When ordered SnS1.5Te0.5 (#5) is calculated with r²SCAN, the unit-cell parameter a is 11.60 Å, the b-axis lattice constant is 6.009 Å, the c is 6.324 Å, the density ρ is 3.958 g/cm3, the ⟨dNN⟩ is 2.473 Å and the cell angle beta (conventional cell) is 118.6 deg. We ran GGA-PBEsol on Nb2CN (#164) (ε_biax = -1% in the (0001) plane) and found that its unit-cell parameter a is 2.983 Å, its c is 5.461 Å, its density ρ is 8.359 g/cm3, its ⟨dNN⟩ is 2.190 Å, its shortest center-to-vertex distance in the N coordination polyhedron is 2.214 Å and its maximum first-shell N–neighbour separation r_max is 2.214 Å. When LiMn2HgF7 (Imma) is calculated with PBE+U, the unit-cell parameter a is 7.525 Å, the b-axis lattice constant is 7.605 Å and the c is 10.69 Å. When Sn3GeO4 (Cm) is calculated with rev-vdW-DF2, the unit-cell parameter a is 5.374 Å, the b-axis lattice constant is 5.369 Å, the c is 9.460 Å, the density ρ is 5.995 g/cm3, the ⟨dNN⟩ is 2.147 Å and the cell angle beta (conventional cell) is 90.14 deg. We ran r²SCAN on IrCu3Al8 (#21) (ε_biax = +2% in the (001) plane) and found that its unit-cell parameter a is 4.958 Å, its b-axis lattice constant is 8.636 Å, its c is 8.438 Å, its density ρ is 5.504 g/cm3, its ⟨dNN⟩ is 2.544 Å and its shortest center-to-vertex distance in the Ir coordination polyhedron is 2.479 Å. When TiVO4 (#119) (ε_biax = +1.5% in the (110) plane) is calculated with GGA-PBEsol, the unit-cell parameter a is 3.743 Å, the c is 9.513 Å, the density ρ is 4.058 g/cm3, the ⟨dNN⟩ is 1.915 Å, the shortest center-to-vertex distance in the V coordination polyhedron is 1.907 Å and the maximum first-shell V–neighbour separation r_max is 1.937 Å. We ran rev-vdW-DF2 on TlInGeCl3I3 (#160) (ε_biax = -2% in the (0001) plane) and found that its unit-cell parameter a is 7.443 Å, its c is 17.66 Å, its density ρ is 5.168 g/cm3, its ⟨dNN⟩ is 2.720 Å, its shortest center-to-vertex distance in the Ge coordination polyhedron is 2.334 Å and its maximum first-shell Ge–neighbour separation r_max is 2.334 Å. We ran GGA-PBEsol on In5As4Sb (I-4m2) and found that its unit-cell parameter a is 4.374 Å, its c is 30.75 Å, its density ρ is 5.620 g/cm3, its ⟨dNN⟩ is 2.661 Å, its shortest center-to-vertex distance in the Sb coordination polyhedron is 2.777 Å and its maximum first-shell Sb–neighbour separation r_max is 2.777 Å. When a nanosheet of CuCl2 (uniaxially strained in-plane by +1.5%, normal to a shortest lattice vector) is calculated with GGA-PBE (remark: doubtful), the unit-cell parameter a is 3.282 Å. We ran PBE+D3(BJ) on In2SbBi (#99) and found that its unit-cell parameter a is 4.870 Å, its c is 4.817 Å, its density ρ is 8.144 g/cm3 and its ⟨dNN⟩ is 3.064 Å. We ran GGA-PBEsol on ordered MgSe0.75Te0.25 (#156) (-0.8% strain applied along the [1-100] axis) and found that its unit-cell parameter a is 4.282 Å, its c is 13.90 Å, its density ρ is 3.453 g/cm3, its ⟨dNN⟩ is 2.593 Å, its shortest center-to-vertex distance in the Mg coordination polyhedron is 2.573 Å and its maximum first-shell Mg–neighbour separation r_max is 2.794 Å. When KMn2O3 (#166) is calculated with PBE+U, the unit-cell parameter a is 6.236 Å and the c is 18.49 Å. We ran rev-vdW-DF2 on SnPtSe4 (#13) (-1.6% strain applied along the [010] axis) and found that its unit-cell parameter a is 5.897 Å, its b-axis lattice constant is 7.518 Å, its c is 6.566 Å, its density ρ is 7.216 g/cm3, its ⟨dNN⟩ is 2.562 Å and its shortest center-to-vertex distance in the Sn coordination polyhedron is 2.707 Å. We ran PBE+D3(BJ) on ordered MoS1.25Se0.75 (#156) (ε_biax = -1% in the (0001) plane) and found that its unit-cell parameter a is 3.163 Å, its c is 24.75 Å, its density ρ is 6.047 g/cm3, its ⟨dNN⟩ is 2.436 Å, its shortest center-to-vertex distance in the Mo coordination polyhedron is 2.394 Å and its maximum first-shell Mo–neighbour separation r_max is 2.514 Å. When MoSeTe (P63mc) is calculated with rVV10, the unit-cell parameter a is 3.477 Å, the c is 13.63 Å, the density ρ is 7.040 g/cm3 and the ⟨dNN⟩ is 2.642 Å. When TiCoCu2 (#99) (ε_biax = +0.5% in the (001) plane) is calculated with GGA-PBEsol, the unit-cell parameter a is 3.053 Å, the c is 5.226 Å, the density ρ is 7.973 g/cm3, the ⟨dNN⟩ is 2.456 Å, the shortest center-to-vertex distance in the Cu coordination polyhedron is 2.459 Å and the maximum first-shell Cu–neighbour separation r_max is 3.053 Å. We ran GGA-PBEsol on ordered ScIn0.5Ga0.5O3 (#146) and found that its unit-cell parameter a is 5.272 Å, its c is 14.18 Å, its density ρ is 5.405 g/cm3 and its ⟨dNN⟩ is 2.017 Å. When Al2PAs (P3m1) (+1.5% uniaxial strain along [11-20]) is calculated with DFT-LDA, the unit-cell parameter a is 3.910 Å, the c is 19.10 Å, the density ρ is 3.117 g/cm3, the ⟨dNN⟩ is 2.378 Å, the shortest center-to-vertex distance in the As coordination polyhedron is 2.413 Å and the maximum first-shell As–neighbour separation r_max is 2.435 Å. We ran PBE+U on HoNiO3 perovskite (#62) and found that its unit-cell parameter a is 5.604 Å, its b-axis lattice constant is 7.459 Å and its c is 5.195 Å. When it is measured, a = 5.51, b = 7.425, c = 5.181 Å (diffraction, on the paper's own axes). When SnSi2Ge3 (#44) is calculated with GGA-PBE, the unit-cell parameter a is 4.095 Å, the b-axis lattice constant is 12.29 Å, the c is 5.809 Å, the density ρ is 4.463 g/cm3, the ⟨dNN⟩ is 2.463 Å and the shortest center-to-vertex distance in the Sn coordination polyhedron is 2.626 Å. We ran GGA-PBEsol on WMoIrO9 (#99) and found that its unit-cell parameter a is 3.784 Å, its c is 11.34 Å, its density ρ is 6.298 g/cm3 and its ⟨dNN⟩ is 1.887 Å. We ran GGA-PBEsol on Mg5ZnO6 (#157) (at 15 GPa) and found that its unit-cell parameter a is 5.856 Å, its c is 4.097 Å, its density ρ is 3.861 g/cm3, its ⟨dNN⟩ is 1.948 Å, its shortest center-to-vertex distance in the Zn coordination polyhedron is 1.973 Å and its maximum first-shell Zn–neighbour separation r_max is 2.048 Å. We ran GGA-PBEsol on HfW3Mo2N6 (#164) (ε_biax = -1% in the (0001) plane) and found that its unit-cell parameter a is 2.826 Å, its c is 17.32 Å, its density ρ is 13.94 g/cm3, its ⟨dNN⟩ is 2.167 Å, its shortest center-to-vertex distance in the Hf coordination polyhedron is 2.251 Å and its maximum first-shell Hf–neighbour separation r_max is 2.251 Å. We ran PBE+D3(BJ) on HfTiPtSe6 (P3m1) and found that its unit-cell parameter a is 3.660 Å, its c is 16.95 Å, its density ρ is 7.562 g/cm3, its ⟨dNN⟩ is 2.580 Å, its shortest center-to-vertex distance in the Pt coordination polyhedron is 2.500 Å and its maximum first-shell Pt–neighbour separation r_max is 2.505 Å. When NaLaTi2O6 (#123) (+1.2% strain applied along the [010] axis) is calculated with GGA-PBEsol, the unit-cell parameter a is 3.873 Å, the c is 7.776 Å, the density ρ is 5.035 g/cm3, the ⟨dNN⟩ is 2.074 Å, the shortest center-to-vertex distance in the La coordination polyhedron is 2.640 Å and the maximum first-shell La–neighbour separation r_max is 2.759 Å. We ran DFT-LDA on In2GaAlSb4 (Pmm2) (+1% uniaxial strain along [010]) and found that its unit-cell parameter a is 4.438 Å, its b-axis lattice constant is 8.969 Å, its c is 6.232 Å, its density ρ is 5.445 g/cm3, its ⟨dNN⟩ is 2.688 Å and its shortest center-to-vertex distance in the Sb coordination polyhedron is 2.653 Å. When Sn (#129) (-1% strain applied along the [001] axis) is calculated with GGA-PBEsol, the unit-cell parameter a is 4.214 Å, the c is 3.072 Å, the density ρ is 7.225 g/cm3, the ⟨dNN⟩ is 3.056 Å, the shortest center-to-vertex distance in the Sn coordination polyhedron is 3.056 Å and the maximum first-shell Sn–neighbour separation r_max is 3.072 Å. Experimentally, unstrained Sn (white tin (β, body-centred tetragonal), I41/amd) has a density of 7.3 g/cm³. We ran DFT-LDA on pyrargyrite Ag3SbS3 (#161) (ε_biax = -2.4% in the (0001) plane) and found that its unit-cell parameter a is 10.19 Å, its c is 9.474 Å, its density ρ is 6.333 g/cm3, its ⟨dNN⟩ is 2.399 Å, its shortest center-to-vertex distance in the Ag coordination polyhedron is 2.381 Å and its maximum first-shell Ag–neighbour separation r_max is 2.624 Å. Experiment gives unstrained Ag3SbS3 (R3c) a = 11.052, c = 8.718 Å (299 K, powder XRD). Experiment gives unstrained Ag3SbS3 (pyrargyrite, R3c) a density of 5.85 g/cm³ (pure mineral). When K5AgS3 (#189) (ε_biax = -3% in the (0001) plane) is calculated with GGA-PBEsol, the unit-cell parameter a is 8.208 Å, the c is 4.653 Å, the density ρ is 2.444 g/cm3, the ⟨dNN⟩ is 2.814 Å, the shortest center-to-vertex distance in the K coordination polyhedron is 2.896 Å and the maximum first-shell K–neighbour separation r_max is 3.317 Å. We ran GGA-PBE on Mo (Im-3m) and found that its unit-cell parameter a is 3.158 Å, its density ρ is 10.12 g/cm3, its ⟨dNN⟩ is 2.735 Å, its shortest center-to-vertex distance in the Mo coordination polyhedron is 2.735 Å and its maximum first-shell Mo–neighbour separation r_max is 2.735 Å. In the lab, it shows a = 3.147 Å (bcc, powder, 298 K, filings annealed 1000 C for 3 h) and a density of 10.2 g/cm³ (bc cubic, 293 K). When GaInO3 (#12) (at 6 GPa) is calculated with GGA-PBEsol, the unit-cell parameter a is 11.06 Å, the b-axis lattice constant is 3.111 Å, the c is 6.650 Å, the density ρ is 6.928 g/cm3, the ⟨dNN⟩ is 1.955 Å and the shortest center-to-vertex distance in the In coordination polyhedron is 2.048 Å. We ran GGA-PBE on InGa3N2As2 (Pm) (-0.5% uniaxial strain along [010]) and found that its unit-cell parameter a is 6.174 Å, its b-axis lattice constant is 3.689 Å, its c is 6.474 Å, its density ρ is 5.652 g/cm3, its ⟨dNN⟩ is 2.124 Å and its shortest center-to-vertex distance in the In coordination polyhedron is 2.287 Å.